Compound; Space group; Case; Theory; Result; experiment
BeCN₂; Cmc2₁; -; r2SCAN, of the electrons alone, at long wavelengths; "index of refraction (n) 2.249; birefringence 0.756"; -
zircon-type scandium arsenate; I4₁/amd; -; r2SCAN; E_f -2.47 eV per atom; -
TlPtSe; P213; -; r2SCAN; cell volume per atom 22.2 Å³ per atom; -
thorium copper germanide (ThCu₂Ge₂); I4/mmm; -; r2SCAN; net magnetic moment μ 0.00 μB per atom; -
K₃PS₃; R3m; -; HSE06; calculated band gap 3.66 eV; -
LiTe2Cl3; C2/m; -; r2SCAN+D4; low-frequency dielectric constant 28.4; -
NaGaTeSe; Cc; -; r2SCAN; "theoretical density 4.18 g/cm³; E_hull (compound itself excluded from the hull) 9 meV per atom; cohesion energy 3.04 eV per atom"; -
titanium oxide (Ti₃O₄); I4/mmm; compare: mixture; PBEsol; "GGA-PBEsol atomic volume 9.72 Å³ per atom; E_f (PBEsol) -2.909 eV per atom"; -
Mg₅HgTl₃Al intermetallic; P4mm; wavelength: 800, thickness: 10; PBE, for the best-conducting or the mean polarisation; energy ħω_pl of the lowest plasma resonance (highest-conductivity or mean polarisation) 10.49 eV; -
PdCu₂ intermetallic; I4/mmm; -; PBEsol; cell volume per atom 12.4 Å³ per atom; -
Zr₂ReNi intermetallic; Fm3̄m; -; r2SCAN; "maximum local magnetic moment 0.57 μB; Js 0.00 T; magnitude of the spin polarisation of the Fermi-level density of states 0.0 %; energetic preference for ferromagnetism over the lowest-lying alternative ordering -29.2 meV per magnetic atom"; -
barium copper germanide (BaCu₂Ge₂); I4/mmm; -; PBEsol; cell volume per atom 19.4 Å³ per atom; -
Rh3InSnSb; P-6m2; -; r2SCAN; net magnetic moment μ 0.00 μB per atom; -
HgGaAlSe4; I-4; -; G₀W₀@r2SCAN; "smallest direct energy gap from single-shot GW with r²SCAN orbitals and eigenvalues 2.33 eV; r2SCAN-based G0W0 direct–fundamental gap difference 0.00 eV"; -
ScCo3B; Pm-3m; -; r2SCAN; "theoretical density 6.89 g/cm³; E_hull (compound itself excluded from the hull) 98 meV per atom; cohesion energy 5.15 eV per atom; D(EF) 0.37 per eV per atom"; -
barium aluminum telluride (BaAl₂Te₄); I422; -; r2SCAN; E_f -1.07 eV per atom; -
CoS2; Pa-3; -; r2SCAN; cell volume per atom 14.1 Å³ per atom; volume 14.16 Å³/atom (295 K, diffraction)
LiAsTe2; R-3m; -; an optimally tuned hybrid (PBE-based); "tuned percentage of short-range HF exchange 18.2 %; spatial spread of the Wannier orbital on which the hybrid functional is tuned 4.78 Å²"; -
LiAuBi; F-43m; -; linear response in PBEsol; electron-phonon interaction constant λ 0.42; -
LaSiH; Cmcm; -; r2SCAN with the coupling to phonons; Sommerfeld constant γ from r2SCAN 1.40 mJ/(mol K²); -
Ca₂Pd₂Au intermetallic; Immm; -; phonons alone in r2SCAN, at 300 K; r2SCAN electron mean free path at 300 K 19.0 nm; -
Li4Mg2AlSi; P-4m2; -; r2SCAN; E_f -0.17 eV per atom; -
Zn5Se4I2; P-4m2; -; r2SCAN; CBM effective mass 0.19 m0; -
strontium rhodium silicide (SrRhSi₂); Cmcm; -; r2SCAN; E_f -0.72 eV per atom; -